Calculated properties

Calculations on neutral V_Si (next to 3 Rh, 1 Si and 5 Y) in yttrium rhodium silicide Y3RhSi3 [No. 2] (28 atoms per supercell) with DFT-HSE06 yield a density of states within about 0.4 eV of the Fermi level of 0.456 states/eV per atom.
Calculations on a (1 0 0)-oriented surface of cesium nickel bromide Cs2NiBr5 [No. 107] (thickness t = 7.5 Å) with r2SCAN+rVV10 (remark: doubtful: it includes the strain energy of another functional's geometry) yield a surface energy of 0.19 J/m2.
Calculations on the hafnium vanadium indium carbide HfV3In2C2 [No. 156] with DFT-PBEsol yield a density of states within about 0.2 eV of the Fermi level of 0.657 states/eV per atom, a shear modulus (Hill average) of 95.56 GPa, a Young's modulus (Hill average) of 236.5 GPa, an elastic constant C11 of 264.5 GPa, an elastic constant C12 of 60.90 GPa and an elastic constant C13 of 110.1 GPa.
With r2SCAN+SOC, we obtain for the rubidium titanium selenide RbTi5Se8 [No. 12] a density of states within about 0.4 eV of the Fermi level of 0.657 states/eV per atom.
Calculations on Se_N in tantalum molybdenum nitride TaMoN [No. 129] (x_Se = 25%) with DFT-r2SCAN yield a lattice constant a of 3.046 Å, a lattice constant c of 9.878 Å, a mean distance from the doped site to its 6 nearest neighbours of 2.895 Å and a change in volume per atom of 23.86 %.
With PBEsol+D3, we obtain for the cadmium mercury zinc sulfide Cd3HgZnS5 [No. 160] an electron effective mass of 0.09 m_e.
Calculations on a (0 0 1)-oriented surface of Ca4PtAu intermetallic [No. 15] (thickness t = 10.9 Å) with DFT-HSE06 yield a density of states within about 0.2 eV of the Fermi level of 0.536 states/eV per atom.
With DFT-r2SCAN, we obtain for the (1 1 0) MgCu2SiS2Se2 surface [No. 42] (thickness t = 8.3 Å) a mean distance to the nearest neighbour of 2.247 Å, a distance between the film's outermost nuclei of 8.129 Å and a shortest distance between two atoms of 2.036 Å.
Calculations on the (11-20) Ba2Zn2O2SeTe surface [No. 156] (thickness t = 10.5 Å) with DFT-PBEsol yield a calculated smallest direct gap of 1.985 eV.
With DFT-r2SCAN, we obtain for the (110) surface of MnRh2Al3 [P4/mmm] (8.3 Å film) a calculated band gap of 0.00 eV.
With DFT-HSE06, we obtain for a (1 0 0)-oriented surface of calcium magnesium germanide CaMgGe [No. 62] (thickness t = 7.4 Å) a calculated smallest direct gap of 0.227 eV.
With rev-vdW-DF2, we obtain for Al_Si in CuGaSiO4 [No. 24] (on 1 of 4 sublattice sites) a net spin moment of the cell of 1 μB and a largest spin moment on one atom of 0.227 μB.
With DFT (LDA), we obtain for a (1 0 0)-oriented surface of TaRuCo2 intermetallic [No. 139] (thickness t = 7.4 Å) a work function of 4.35 eV.
With DFT-r2SCAN, we obtain for neutral Hf_i in hafnium zirconium tin sulfide HfZrSn2S8 [No. 119] (24 atoms per supercell) (remark: doubtful) a calculated widest gap near the Fermi level of 0.222 eV.
Calculations on a (11-20)-oriented surface of rubidium lithium cobalt chloride Rb2LiCoCl6 [No. 164] (thickness t = 13.7 Å) with DFT-HSE06 yield a calculated smallest direct gap of 3.257 eV.
Calculations on a (100)-cut slab of thallium indium selenide TlInSe (~11 Å thick, indexed on the ordered crystal's axes, outermost Tl replaced by Cs) with DFT-PBEsol yield an electron affinity of 1.93 eV.
Calculations on neutral Mo_Ta (site 3 of 4) in tantalum molybdenum nitride Ta5MoN6 [No. 174] (36 atoms per supercell) with BLYP yield a density of states within about 0.4 eV of the Fermi level of 0.346 states/eV per atom.
With PBEsol+SOC, we obtain for a (1 0 0)-oriented surface of plutonium manganese silicide PuMn2Si2 [No. 139] (thickness t = 5.7 Å) a largest spin moment on one atom of 4.763 μB and a largest orbital moment on one atom, in size of 2.818 μB.
With DFT-PBEsol, we obtain for neutral O_i in zirconium titanium molybdenum silicide ZrTiMo2Si4 [No. 25] (relative to the pure elements, supercell of 32 atoms) a formation energy of -3.33 eV.
With optB88-vdW, we obtain for Al_Ge in lanthanum iridium tin germanide LaIr2SnGe [No. 129] (on 1 of 8 sublattice sites) a density of states within about 0.4 eV of the Fermi level of 0.601 states/eV per atom.
With HISS, we obtain for the (1 1 0) SrAsH surface [No. 11] (thickness t = 12.6 Å) (remark: doubtful: it includes the strain energy of another functional's geometry) a surface energy of 0.33 J/m2.
With DFT-HSE06, we obtain for a (1 1 0)-oriented surface of CoNi2Cu intermetallic [No. 123] (thickness t = 7.0 Å) (remark: doubtful: the cells may be in different spin or electronic states, so their differences needn't come from the stated change) a density of states within about 0.2 eV of the Fermi level of 0.182 states/eV per atom, a spin polarisation near the Fermi level of -3.77 % and a largest spin moment on one atom of 1.965 μB.
With vdW-DF3-opt2, we obtain for the tantalum tungsten carbide Ta4WC5 [No. 12] (remark: doubtful: it includes the strain energy of another functional's geometry) a formation energy of -0.52 eV/atom.
Calculations on O_S in silver zinc tin sulfide [No. 121] (on 1 of 16 sublattice sites) with r2SCAN+D3(BJ)-ATM yield a substitution energy of -0.59 eV.
With BEEF-vdW, we obtain for As_Si (site 4 of 11) in Si11C [No. 156] (x_As = 2.27%) a density of states within about 0.4 eV of the Fermi level of 0.106 states/eV per atom.
With DFT-PBEsol, we obtain for Zr_Sc (site 2 of 2) in LaYSc6 intermetallic [No. 187] (x_Zr = 5.56%) a density of states within about 0.4 eV of the Fermi level of 1.619 states/eV per atom.
With r2SCAN-L, we obtain for MgPdAg6 intermetallic [No. 69] a density of states within about 0.4 eV of the Fermi level of 0.318 states/eV per atom.
With BEEF-vdW, we obtain for a two-dimensional crystal of tantalum molybdenum selenide TaMoSe4 [No. 8] (thickness 1 layer) an electron affinity of 5.40 eV.
With DFT-HSE06, we obtain for the (1 1 0) gallium vanadate surface [No. 63] (thickness t = 9.2 Å) an electron affinity of 3.22 eV.
With PBEsol+DMFT, we obtain for a (0 1 0)-oriented surface of copper niobium oxide Cu3Nb2O8 [No. 2] (thickness t = 14.4 Å) (remark: not the ground state) a calculated band gap of 1.06 eV. Experiment gives Cu3Nb2O8 (P-1) a band gap of 2.5 eV (film, 145 nm, 295 K, UV-vis absorption edge).
With DFT-PBEsol, we obtain for a (11-20)-oriented surface of cesium scandium manganese bromide CsScMnBr6 [No. 149] (thickness t = 10.2 Å) a magnetic moment of 0.56 μB/atom.
With GAM, we obtain for Sc substituting for Hf in a sheet of HfSn2Se6 (1 in 4) a calculated widest gap near the Fermi level of 0.471 eV and a calculated gap between filled and empty levels of 0.000 eV.